rhombohedral ZrTaC₂ (space group R3̄m) was studied in PBEsol, where its volume equals 11.7 Å³ per atom.
orthorhombic PrAgAs₂ (space group Pnma) was studied in r²SCAN (remark: 4f levels left out), where its calculated band gap equals 0.00 eV.
Within Eliashberg theory (on r2SCAN's linear response, with PBEsol's spin-orbit correction), cubic PtSbSe (space group P2₁3) is found to have a product of λ and the phonons' mean square energy of 123 meV² and a logarithmic mean energy of the phonons that couple in r2SCAN, with any correction for spin-orbit coupling of 12.6 meV.
Within r²SCAN, rhombohedral Ra₃Sc₄O₉ (space group R3̄m) is found to have a shear modulus of 63 GPa and a Young's modulus of 164 GPa.
orthorhombic ZnAlON (space group Pmc2₁) (temperature: 300, carriers: holes, doping: 19) was studied in r²SCAN, where its ratio of the best axis's peak power factor with holes at 300 K by AMSET to the worst axis's at that doping equals 137.8, its peak figure of merit with holes at 300 K for an assumed lattice equals 0.18, its holes' deformation potential equals 3.2 eV, its electronic permittivity, as AMSET was given it equals 4.2, its static permittivity, as AMSET was given it equals 9.1 and its polar phonon's effective energy equals 71 meV.
tetragonal Hg₂GeSe₄ (space group I4̄) was studied in Boltzmann equation in r2SCAN+rVV10, where its share of the lattice thermal conductivity that is tunnelling between modes at 300 K by the Boltzmann equation in r2SCAN equals 6.63 %, its ratio of the best direction's lattice thermal conductivity to the worst's at 300 K by the Boltzmann equation in r2SCAN equals 1.34, its lattice thermal conductivity in its worst direction at 300 K by the Boltzmann equation in r2SCAN equals 0.88 W/(m K), its mean width of the phonons, as a share of their frequency, at 300 K by the Boltzmann equation in r2SCAN equals 3.70 % and its mean lattice thermal conductivity in r2SCAN with dispersion forces at 300 K equals 1.09 W/(m K).
Within r²SCAN, Zr2GeSi3 (space group C2221) is found to have a bulk modulus of 130 GPa.
monoclinic hafnium tungstate (space group C2/c) was studied in r2SCAN+rVV10, where its lattice thermal conductivity along a at 300 K by the Boltzmann equation in r2SCAN equals 3.01 W/(m K), its lattice thermal conductivity along b at 300 K by the Boltzmann equation in r2SCAN equals 2.56 W/(m K), its lattice thermal conductivity along c at 300 K by the Boltzmann equation in r2SCAN equals 3.31 W/(m K), its free path beyond which half of the heat is carried at 300 K by the Boltzmann equation in r2SCAN equals 10.2 nm, its mean lattice thermal conductivity with one isotope of each element at 300 K by the Boltzmann equation in r2SCAN equals 2.97 W/(m K) and its share of the heat-carrying phonons' scattering that is by four-phonon collisions at 300 K by the Boltzmann equation in r2SCAN equals 9.3 %.
Within HSE06, cubic Ca₆SnO₈ (space group Fm3̄m) is found to have a calculated least direct gap of 4.94 eV, a calculated band gap with spin-orbit coupling of 4.92 eV, a density of 3.75 g/cm³ and an energy above competing phases of 3 meV/atom.
Within r²SCAN, the (10-12) surface of V2AlN (space group P63/mmc) is found to have a work function of 3.85 eV.
Within MPB, on r2SCAN with the gap of HSE06, hexagonal SrBe₃O₄ (space group P6̄2c) is found to have a least pitch of two waveguides at 1310 nm of 3505 nm.
Within PBEsol, lukkulaisvaaraite (Ag₂Pd₁₄Te₉) is found to have a volume of 18.8 Å³ per atom. Experimentally, Ag2Pd14Te9 (I4/m) has a volume of 18.98 Å³/atom (diffraction).
Within HSE06, LiErO2 (space group P21/c) (remark: 4f levels left out) is found to have a calculated least direct gap of 5.81 eV and a calculated band gap with spin-orbit coupling of 5.78 eV.
rhombohedral Ho₂RuZn₃ (space group R3̄m) was studied in r²SCAN, where its density equals 9.78 g/cm³, its energy above competing phases equals 5 meV/atom and its states at Fermi level equals 0.49 per eV per atom.
Within HSE06, monoclinic Ag₂HgSiSe₂S₂ (space group C2) is found to have a calculated least direct gap of 1.78 eV.
Rb2Te3 (space group Pnma) was studied in AMSET without the carriers' screening of phonons (r2SCAN's bands fitted to HSE06's, with spin-orbit coupling), where its share of polar phonons in the pure crystal's scattering of holes at 600 K equals 95 %, its ratio of the best axis's peak power factor with holes at 600 K by AMSET to the worst axis's at that doping equals 9.1, its peak power factor with holes at 600 K by AMSET along the best axis equals 4.3 μW/(cm K²), its conductivity with 10¹⁹ holes per cm³ at 600 K by AMSET equals 3 S/cm and its mobility with 10¹⁹ holes per cm³ at 600 K by AMSET equals 2 cm²/(V s).